PET-MAD-S 1.6 (machine-learned potential) predicts that tetragonal MgTaAu<sub>6</sub> (P4/mmm, #123) (-1.2% biaxial strain in the (100) plane) has an average volume per atom of 17.6 Å³ per atom.

PET-OMat-S (machine-learned potential) predicts that K2MnGeF6 (R-3) (+2% biaxial strain in the (0001) plane) has an average volume per atom of 16.6 Å³ per atom.

DFT-PBEsol predicts that hexagonal tungsten carbide (P-6m2, #187) (-2.4% uniaxial strain along [1-100]) has an average volume per atom of 10.2 Å³ per atom. Experiment gives unstrained WC (P-6m2) a volume of 10.38 Å³/atom (diffraction).

DFT-PBEsol gives orthorhombic MgGa<sub>2</sub>SnN<sub>4</sub> (Pmm2, #25) (-1.2% uniaxial strain along [010]) an average volume per atom of 12.6 Å³ per atom.

DFT-PBEsol gives monoclinic LaYSi<sub>2</sub>O<sub>7</sub> (C2, #5) (C2 order with 100% unlike pairs) an average volume per atom of 13.6 Å³ per atom.

hybrid DFT (HSE06) predicts that orthorhombic Sc<sub>3</sub>SiS<sub>2</sub> (Immm, #71) (+0.5% biaxial strain in the (001) plane) has an average volume per atom of 18.7 Å³ per atom.

PET-OMAD-S (machine-learned potential) gives HfTa (Pm-3m) an average volume per atom of 19.3 Å³ per atom.

MEAM (force field) predicts that Mn5Fe2Ni3 (P4/mmm) has an average volume per atom of 11.8 Å³ per atom.

DFT-PBEsol gives tetragonal In<sub>4</sub>N<sub>2</sub>AsSb (P-4m2, #115) an average volume per atom of 22.4 Å³ per atom.

DFT-PBEsol predicts that hexagonal Hf<sub>6</sub>SnBi<sub>2</sub> (P-6, #174) has an average volume per atom of 22.3 Å³ per atom.

DFT-PBEsol gives huntite-type YAl<sub>3</sub>B<sub>4</sub>O<sub>12</sub> (at 16 GPa) an average volume per atom of 8.4 Å³ per atom. Experiment gives YAl3B4O12 (R32) at ambient pressure a volume of 9.02 Å³/atom (diffraction).

vdW-DF2 predicts that hexagonal Zr<sub>3</sub>NiLiCuAl<sub>3</sub> (P-62c, #190) (at 12 GPa) has an average volume per atom of 15.8 Å³ per atom.

r2SCAN+rVV10 gives monoclinic C<sub>22</sub>F<sub>14</sub> (perfluoropentacene) (P2<sub>1</sub>/c, #14) an average volume per atom of 10.4 Å³ per atom. In experiments on C22F14 (P21/c), the volume is 11.07 Å³/atom (173 K, diffraction).

PET-MAD-S 1.6 (machine-learned potential) gives rhombohedral Pb<sub>2</sub>Zn<sub>3</sub>S<sub>4</sub>Se (R3m, #160) an average volume per atom of 25.3 Å³ per atom.

DFT (r2SCAN) gives FeSi-type RhSn an average volume per atom of 17.2 Å³ per atom. As measured, it has a volume of 16.90 Å³/atom (diffraction).

Stillinger-Weber (force field) gives triclinic ordered Hg<sub>0.5</sub>Zn<sub>0.5</sub>Se<sub>0.125</sub>S<sub>0.125</sub>Te<sub>0.75</sub> (P1, #1) (+1.2% biaxial strain in the (001) plane) an average volume per atom of 29.5 Å³ per atom.

PET-OMat-S (machine-learned potential) gives monoclinic CoNiAuAgSn<sub>4</sub> (Cm, #8) an average volume per atom of 20.2 Å³ per atom.

DFT-PBEsol gives 1:2 ordered perovskite barium nickel niobate (-2.25% uniaxial strain along [11-20]) an average volume per atom of 13.1 Å³ per atom.

hybrid DFT (HSE06) gives orthorhombic NbPt<sub>2</sub> (Immm, #71) an average volume per atom of 15.6 Å³ per atom. Experiment gives NbPt2 (Immm) a volume of 15.60 Å³/atom (diffraction).

DFT-PBEsol predicts that IrTl2PO8 (Cmmm) has an average volume per atom of 11.8 Å³ per atom.

CHGNet 0.3.0 (machine-learned potential) predicts that triclinic ordered CuGa<sub>2</sub>S<sub>3</sub>I<sub>0.5</sub>Br<sub>0.5</sub> (P1, #1) (at 4.5 GPa) has an average volume per atom of 20.6 Å³ per atom.

DFT (r2SCAN) gives Nb3Ru4In (R-3m) an average volume per atom of 15.9 Å³ per atom.

MEAM (force field) predicts that hexagonal VCo<sub>3</sub> (P6<sub>3</sub>/mmc, #194) (-3% biaxial strain in the (0001) plane) has an average volume per atom of 10.8 Å³ per atom. As measured, unstrained VCo3 (P6/mmm) has a volume of 11.21 Å³/atom (diffraction).

DFT-PBEsol predicts that monoclinic ordered Sn<sub>0.2</sub>Ge<sub>0.8</sub>O (C2/m, #12) has an average volume per atom of 14.1 Å³ per atom.